DFT results

Na₂MgSi₅O₁₂ (P2/c) | r2SCAN meta-GGA | lattice thermal conductivity in its best direction at 300 K by the Boltzmann equation in r2SCAN: 7.52 W/(m K) | free path beyond which half of the heat is carried at 300 K by the Boltzmann equation in r2SCAN: 30.0 nm | mean lattice thermal conductivity with one isotope of each element at 300 K by the Boltzmann equation in r2SCAN: 5.64 W/(m K) | share of the heat-carrying phonons' scattering that is by four-phonon collisions at 300 K by the Boltzmann equation in r2SCAN: 7 %
CaYPdH₅ (I4mm) | r2SCAN meta-GGA | volume: 11 Å³ per atom
Ca(SCN)2 (Pm) | r2SCAN meta-GGA | volume: 19 Å³ per atom [lab value: Ca(SCN)2 (C2/c): volume = 17.37 Å³/atom (diffraction)]
SrTa2Cl12 (I4122), no spin | r²SCAN+rVV10 | formation energy: -1.9 eV per atom
Na₄AgAuBi₂ (P-6m2) | r²SCAN+rVV10 | formation energy: -0.3 eV per atom
W₂ReB₁₂ (Cmcm) | r2SCAN meta-GGA | reflectance at 58.4 nm by TDDFT: 44.3 % | reflectance at 30.4 nm by TDDFT: 0.68 % | depth of absorption at 58.4 nm by TDDFT: 5.9 nm | depth of absorption at 30.4 nm by TDDFT: 34.1 nm
Ti₂AlN (P6₃/mmc) | phonons alone in PBEsol, at 300 K | mean free path of electrons at 300 K: 8.7 nm
HAsO2 (Pca21) | r²SCAN+D4 | formation energy: -1.2 eV per atom
NbTc₂Sb (Fm-3m) | r2SCAN meta-GGA | resistivity at 300 K of a square wire 8 nm wide in r2SCAN: 80.8 μΩ cm
PrNiBi (F-43m) | r²SCAN+rVV10 | formation energy: -0.7 eV per atom
ZrZnInAl (Pmmm) | r2SCAN meta-GGA | resistivity at 300 K: 8 μΩ cm
KBe₂Zn₂P₃ (R-3m) | r2SCAN meta-GGA | volume: 18 Å³ per atom
ordered Ag₂I₀.₅Br₂Cl₀.₅ (Cm) | r²SCAN+rVV10 | formation energy: -0.4 eV per atom
Na₂BaOsH₆ (F-43m) | GW (G₀W₀@r²SCAN) | calculated band gap: 3.5 eV
MoTeO6 (P-1) | r2SCAN meta-GGA (remark: without LO-TO splitting) | highest zone-center phonon frequency: 1031 cm⁻¹
KYNi₃As₃O (P4/nmm) | r2SCAN meta-GGA | net magnetic moment: 0.0 μB per atom
CsAuO2 (Cmcm) | r²SCAN+rVV10 | calculated Kane energy of the transition across the least direct gap: 0.00 eV | calculated height of the onset of absorption above the band gap: 0.96 eV
Rb₂ZnGeSe₄ (P2₁) | r²SCAN+rVV10 | volume: 30 Å³ per atom
Ba₃TaCuAs₄ (Pmc2₁) | HSE06 hybrid DFT | volume: 31 Å³ per atom
V6OsPd (Pm-3) | DFT (PBEsol) | product of λ and the phonons' mean square energy: 217 meV² | logarithmic mean energy of the phonons that couple: 24.7 meV
Zn2Si2As3P (Fmm2) | r2SCAN meta-GGA | density: 4.43 g/cm³ | energy above competing phases: 49 meV/atom | cohesive energy: 3.30 eV/atom
Sr₄NiAu (Pmc2₁) | r2SCAN meta-GGA | density: 4.50 g/cm³ | energy above competing phases: 51 meV/atom | cohesive energy: 2.80 eV/atom | states at Fermi level: 0.70 per eV per atom
AgReO₄ (P3₁21), element: O | r2SCAN meta-GGA | mean screening shift of O 1s: 1.29 eV
Zr₃P₂Te (P6₃/mmc) | r2SCAN meta-GGA | width of the hyperbolic range of photon energy: 0.00 eV | chroma C*: 19 | lightness L*: 79 | redness a*: 5 | yellowness b*: 19 | least plasma energy over polarisations: 3.07 eV
Ge₅Te₂ (P-4m2) | r²SCAN+D4 | density: 5.36 g/cm³ | states at Fermi level: 0.10 per eV per atom
NaDyPb₂ (P4/mmm) | DFT (PBEsol) | mean linear thermal expansion at 300 K in the full quasi-harmonic approximation by PBEsol: 29.5 10⁻⁶/K | share of the other modes' expansion at 300 K that stiffening modes cancel, by PBEsol: 0.0 % | adiabatic warming under pressure at 300 K by PBEsol: 14.6 K/GPa
CaGeO2(OH)2 (Fdd2) | DD-r²SCANH with spin-orbit coupling | excess of the least direct gap over the band gap by DD-r2SCANH: 0.00 eV
ordered K₀.₅Na₀.₅N₃ (Cmme) | r2SCAN meta-GGA | formation energy: -0.1 eV per atom
CaMgPt₂ (P6₃/mmc) | r2SCAN meta-GGA | calculated band gap: 0.0 eV
beta-Li₃PO₄ | r2SCAN meta-GGA | bulk modulus: 77 GPa
3R-ZrCl₂ | HSE06 hybrid DFT | calculated least direct gap: 2.05 eV
Ca₄Pd₇Ge₆ (Im-3m) | a learned potential, quasi-harmonic to first order, on a structure that the potential relaxed and DFT didn't | thermal expansion along c at 300 K by a learned potential: 16.3 10⁻⁶/K